orthorhombic WNF (space group #62) | DFT-r2SCAN | V/N 12.4 Å³ per atom
orthorhombic Ti₂P (space group #58) | DFT-r2SCAN | V/N 15.2 Å³ per atom; vs experiment: Ti2P (P-62m): volume = 14.75 Å³/atom (diffraction)